Compound & Space group & Case & Method & Remark & Result & measured \\
\hline
Ba2PdO2F2 & #139 & - & r2SCAN & - & incompressibility 90 GPa & - \\
BeSnSb2 & #122 & - & r2SCAN+rVV10 & - & net magnetic moment μ 0.00 Bohr magnetons per atom & - \\
α-Y2Si2O7 & - & (0 1 -1) facet & r2SCAN & - & surface energy per unit area 1.19 J/m^2 & - \\
HfSbTe & #71 & - & r2SCAN & - & incompressibility 81 GPa & - \\
LiMgPdAgSb2 & #25 & - & r2SCAN+rVV10, for the best-conducting or the mean polarisation & - & energy ħω_pl of the lowest plasma resonance (highest-conductivity or mean polarisation) 2.23 eV & - \\
Cs3BiTe3 & #198 & (1 1 0) facet & r2SCAN+rVV10 & - & surface energy per unit area 0.23 J/m^2 & - \\
CdZn3Sb8O16 & #5 & - & r2SCAN+rVV10 & - & incompressibility 42 GPa & - \\
ZnBe4Te5 & R3m & - & r2SCAN & - & G 37 GPa; Young's modulus (Y) 92 GPa & - \\
Y3SnN & #221 & - & r2SCAN & - & net magnetic moment μ 0.00 Bohr magnetons per atom & - \\
Li3MgBiSe & R3m & (0001) surface & r2SCAN+rVV10 & may be polar & surface energy per unit area 0.41 J/m^2 & - \\
K2NiF5 & #123 & - & r2SCAN+U & - & incompressibility 30 GPa & - \\
KBi(IO3)3(OH) & #2 & - & r2SCANh & - & cell volume per atom 15.5 A^3/atom & volume 15.04 Å³/atom (293 K, diffraction) \\
TlLaSe2 & #227 & - & r2SCAN+rVV10 & - & heat of formation -1.63 eV/atom & - \\
NbIr2B2 & #9 & - & r2SCAN & - & G 112 GPa; Young's modulus (Y) 299 GPa & - \\
CsFeF6 & #148 & - & r2SCAN+U & - & incompressibility 16 GPa & - \\
TiSi31C32 & #215 & wavelength: 355, thickness: 2000, diameter: 80, bias: 5, gap: HSE06, bands: semilocal & HSE06, without spin-orbit coupling & - & calculated bandgap of the photodiode absorber 2.33 eV & - \\